Q: What does DFT-PBEsol give for Pb3SnSTe3 [#123] (biaxial ε∥ = -0.5%, (001) plane)?
A: The a-axis lattice constant is 4.420 Å, the lattice parameter c is 12.56 Å, the theoretical density is 7.818 g/cm3, the average distance from each atom to its closest neighbor is 3.050 Å, the shortest Pb nearest-neighbour distance is 2.949 Å and the longest Pb bond length in the first coordination shell is 3.332 Å.

Task: estimate the DFT-PBEsol result for PbTiO3 [#160] (uniaxially strained by +1% along [0001]).
Answer: V/N 12.4 Å^3/atom
As measured, unstrained PbTiO3 (P4mm) has a volume of 12.67 Å³/atom (158 K, diffraction).

Task: estimate the revTPSS result for Ta2Nb2CN3 [I4/mmm].
Answer: theoretical VBM–CBM gap 0.00 eV

Q: What does DFT-r2SCAN give for tetragonal HfO2 (remark: doubtful: two programs disagree under PBEsol)?
A: The lowest zone-center optical phonon frequency (negative if imaginary) is 59.74 cm⁻¹.

Task: estimate the rVV10 result for PbAs2S2Te2 [R-3m].
Answer: theoretical density 5.946 g/cm3, average distance from each atom to its closest neighbor 2.861 Å, a-axis lattice constant 4.067 Å, lattice parameter c 39.57 Å and mean bond length between the As site and its 6 nearest neighbours 2.844 Å

Task: estimate the AM05 result for cubic VO (biaxial ε∥ = +1.5%, (110) plane).
Answer: electronic density of states near the Fermi level (within about 0.4 eV) 0.749 states/eV per atom and largest atomic spin magnetic moment 1.656 μB

Task: estimate the rev-vdW-DF2 result for Ag2PbBiI [P3m1] (remark: without LO-TO splitting).
Answer: maximum zone-center phonon frequency (no LO-TO splitting) 128 cm⁻¹

Task: estimate the DFT-PBEsol result for InGaAl4N6 [#8] (uniaxially strained by -2.25% along [100]).
Answer: a-axis lattice constant 11.48 Å, b-axis lattice constant 3.198 Å, lattice parameter c 7.614 Å, theoretical density 4.625 g/cm3, average distance from each atom to its closest neighbor 1.904 Å and shortest Al nearest-neighbour distance 1.851 Å

Task: estimate the r²SCAN+D3(BJ) result for HfPtSe4 [#10].
Answer: a-axis lattice constant 6.066 Å, b-axis lattice constant 3.736 Å, lattice parameter c 6.186 Å, theoretical density 8.170 g/cm3, average distance from each atom to its closest neighbor 2.564 Å and conventional unit cell angle β 91.56 deg

Q: What does DFT-PBEsol give for a sheet of NbTeSe?
A: The electronic density of states near the Fermi level (within about 0.2 eV) is 0.927 states/eV per atom.

Task: estimate the DFT-PBE result for PtPd2NiSi4 [#6] (biaxial ε∥ = -0.75%, (001) plane).
Answer: electronic density of states near the Fermi level (within about 0.2 eV) 0.315 states/eV per atom, elastic strain energy 1.155 meV per atom and average of the two in-plane principal stresses (tension taken as positive) -1.694 GPa

Q: What does DFT-PBEsol give for ZrSi3O8 [Cmmm] (on the lattice of GeSi3O8)?
A: The lowest zone-center optical phonon frequency (negative if imaginary) is -120.9 cm⁻¹.